Simulation summary

Cd2STe [P3m1]
functional: PET-OMat-S+D3(BJ) (machine-learned potential)
volume: 29.8 Å³/atom

ZrTaNbMo3C6 [Pm, No. 6]
functional: MACE-MPA-0 (machine-learned potential)
volume: 11.2 Å³/atom

Si2GeC [P-4m2]
functional: r²SCAN
volume: 15.1 Å³/atom

HfPtS2Se2 [Pm, No. 6]
functional: rev-vdW-DF2
volume: 21.6 Å³/atom

S [Pm-3m, No. 221]
functional: PET-OMAD-S (machine-learned potential)
volume: 16.2 Å³/atom
observed: S (Fddd): volume = 25.76 Å³/atom (298 K, diffraction)

Hf2Ni2Al [P4/mbm, No. 127]
functional: MACE-MPA-0 (machine-learned potential)
volume: 16.2 Å³/atom

anhydrite (CaSO4) [Cmcm, No. 63]
functional: r²SCAN+D3(BJ)-ATM
volume: 12.6 Å³/atom
observed: volume = 12.72 Å³/atom (diffraction)

AuCd-type MoIr
functional: PET-MAD-S 1.6 (machine-learned potential)
volume: 14.8 Å³/atom
observed: volume = 14.64 Å³/atom (diffraction)

ZnAl2S4 [R3m, No. 160]
functional: revPBE+D3(BJ)
volume: 18.8 Å³/atom
observed: ZnAl2S4 (Fd-3m): volume = 17.88 Å³/atom (diffraction)

Li2CdGeS4 [Pmn21, No. 31]
functional: GGA-PBEsol
volume: 20.9 Å³/atom
observed: volume = 21.10 Å³/atom (296 K, diffraction)

AuIn4 [C2/m, No. 12]
functional: PET-OMat-S (machine-learned potential)
volume: 26.2 Å³/atom

Ti4CN3 [C2/m]
functional: LDA
volume: 9.2 Å³/atom

hexagonal La2O3 [P-3m1]
functional: GGA-PBEsol
volume: 16.0 Å³/atom
observed: La2O3 (Ia-3): volume = 18.62 Å³/atom (diffraction)

NaCl
functional: GGA-PBE
volume: 23.2 Å³/atom
observed: volume = 21.99 Å³/atom (293 K, diffraction)

Pb6ZnSnSe3Te5 [Amm2, No. 38]
functional: AM05
volume: 30.8 Å³/atom

Na4TlCl4Br [R-3m, No. 166]
functional: PET-OMAD-S (machine-learned potential)
volume: 24.6 Å³/atom

Sn3S4Se2 [C2/m, No. 12]
functional: PBE+D3(BJ)
volume: 23.6 Å³/atom

K2NiF4-type Rb2CdCl4
functional: PBE+D3(BJ)
volume: 31.5 Å³/atom

Ag2InGaTe4 [I-4, No. 82]
functional: r²SCAN
volume: 32.3 Å³/atom

TiNbO4 [I-4m2, No. 119]
functional: SevenNet-l3i5 (machine-learned potential)
volume: 12.7 Å³/atom

MgScIn5HfO12 [C2]
functional: MACE-MPA-0+D3(BJ) (machine-learned potential)
volume: 14.9 Å³/atom

In2AsP [P3m1, No. 156]
functional: LDA
volume: 26.2 Å³/atom

trigonal BaSi2 [P-3m1, No. 164]
functional: GGA-PBEsol
volume: 24.8 Å³/atom
observed: volume = 25.20 Å³/atom (diffraction)

MgCuO3 [R-3, No. 148]
functional: PET-OMat-S (machine-learned potential)
volume: 10.1 Å³/atom